First-principles data

crystal; space group; system; theory; remark; result; experimental value
Mn; Fm-3m; -; GGA-PBEsol; -; "density 8.814 g/cm³; mean distance to the nearest neighbour 2.446 Å; lattice constant a 3.459 Å; mean distance from the Mn site to its 12 nearest neighbours 2.446 Å"; Mn (body-centred cubic): density = 7.43 g/cm³
VNbC2; P-6m2; -3% biaxial strain in the (0001) plane; r²SCAN; without LO-TO splitting; highest zone-center phonon 718 cm⁻¹; -
HfTiSiGe; Pm; -; MACE-MPA-0 (machine-learned potential); -; bulk modulus 138 GPa; -
anhydrous beryllium sulfate (BeSO4); F-43m, No. 216; -; GGA-PBE; -; formation energy -1.7 eV per atom; BeSO4 (alpha, I-4): formation enthalpy = -1205.2 kJ/mol, or -2.0818 eV/atom
rubidium titanium fluoride Rb3TiF7; P4/mbm, No. 127; -; GGA-PBEsol; -; volume 17 Å³ per atom; volume = 18.28 Å³/atom (diffraction)
TlSe-type KInS2; I4/mcm; -; HSE06@PBE; -; computed smallest direct gap 3.192 eV; -
ReSSe; P-3m1; +1% biaxial strain in the (0001) plane; PBE+D3(BJ); -; "lattice constant a 3.188 Å; lattice constant c 12.35 Å; density 9.085 g/cm³; mean distance to the nearest neighbour 2.434 Å; shortest distance from Se to its first shell of neighbours 2.580 Å; longest distance from Se to its first shell of neighbours 2.580 Å"; -
calcium lead niobium oxide CaPbNb2O6; Amm2, No. 38; uniaxial strain ε = -3% along [100]; SevenNet-l3i5 (machine-learned potential); -; "energy relative to the unstrained cell 9.955 meV/atom; uniaxial stress, positive in tension -7.810 GPa"; -
ordered Hf0.5Ti0.5O2; Pc, No. 7; biaxially strained by -1.5% in the (010) plane; GGA-PBEsol; -; "longest distance from Ti to its first shell of neighbours 2.156 Å; strain normal to the (010) plane 1.567 %"; -
ZrSi2O6; C2, No. 5; in the unit cell of GeSi2O6; GGA-PBEsol; -; "mean distance to the nearest neighbour 1.658 Å; mean distance from the Zr site to its 4 nearest neighbours 1.947 Å"; -
Hf3BC2; I4/mmm, No. 139; at a pressure of 4 GPa; PET-OMAD-S (machine-learned potential); -; volume 13 Å³ per atom; -
ordered Zr0.5Hf0.5O2; P4/mmm, No. 123; at a pressure of 15 GPa; HSE06@PBE; -; computed smallest direct gap 5.481 eV; -
Zn3TlPAs2; P-6m2; +1% biaxial strain in the (0001) plane; r²SCAN; -; "lattice constant a 3.992 Å; lattice constant c 11.10 Å; density 6.303 g/cm³; mean distance to the nearest neighbour 2.514 Å; shortest distance from P to its first shell of neighbours 2.305 Å; longest distance from P to its first shell of neighbours 2.413 Å"; -
Ti5CN4; R-3m, No. 166; +2% biaxial (0001) strain at constant perpendicular cell length; PET-OMAD-S (machine-learned potential); -; "energy relative to the unstrained cell 14.28 meV/atom; mean in-plane stress, positive in tension 11.36 GPa"; -
Co-Ni compound Co2Ni; Cm, No. 8; uniaxial strain ε = +3% along [001]; EAM (force field); -; "energy relative to the unstrained cell 3.478 meV/atom; uniaxial stress, positive in tension 2.360 GPa"; -
scandium niobium gallium antimonide ScNbGa2Sb2; Amm2, No. 38; biaxially strained by +0.8% in the (001) plane; GGA-PBEsol; -; "longest distance from Nb to its first shell of neighbours 2.921 Å; strain normal to the (001) plane -0.645 %"; -
cubic PbTiO3; Pm-3m; -; PET-OMat-S (machine-learned potential); -; "shear modulus (Hill average) 89.18 GPa; Young's modulus (Hill average) 227.7 GPa; elastic constant C11 277.3 GPa; elastic constant C12 116.2 GPa; elastic constant C44 95.48 GPa; Poisson's ratio (Hill average) 0.277"; "C11 = 234 GPa (cubic paraelectric, 783 K), C44 = 62 GPa (cubic paraelectric, 783 K); PbTiO3 (P4mm): Young's modulus = 81 GPa (298 K); PbTiO3 (phase not stated): Poisson's ratio = 0.2 (approximate, ceramic with PbTiO3 main phase)"
zinc pyroarsenate (Zn2As2O7); C2/m, No. 12; -; HSE; -; computed band gap 4.0 eV; -
MgScSe2I; P2/m, No. 10; -; GGA-PBEsol; -; lowest optical phonon at the zone centre (negative if imaginary) -103.3 cm⁻¹; -
scandium orthoaluminate (ScAlO3); R-3c, No. 167; -; r²SCAN; -; formation energy -3.5 eV per atom; -
C15 TiCo2; -; uniaxial strain ε = +1.5% along [001]; GGA-PBEsol; -; volume 12 Å³ per atom; unstrained TiCo2 (Fd-3m): volume = 12.55 Å³/atom (diffraction)
ordered Al1.5Ga0.5O3; R3, No. 146; -; PBE0@PBE; -; computed band gap 7.4 eV; Al1.5Ga0.5O3 (alloy, R-3c): band gap = 7.88 eV (film, XPS energy-loss onset)
Cd3SSe2; R3, No. 146; -; r²SCAN; -; "lattice constant a 7.418 Å; lattice constant c 20.95 Å; density 5.263 g/cm³; mean distance to the nearest neighbour 2.593 Å; shortest distance from Se to its first shell of neighbours 2.638 Å; longest distance from Se to its first shell of neighbours 2.669 Å"; -
zirconium titanium tin sulfide ZrTi2SnS8; -; nanosheet, under an in-plane biaxial strain of +4%; GFN1-xTB (tight binding); -; "energy relative to the unstrained cell 21.76 meV/atom; mean in-plane stress, positive in tension 2.269 N/m"; -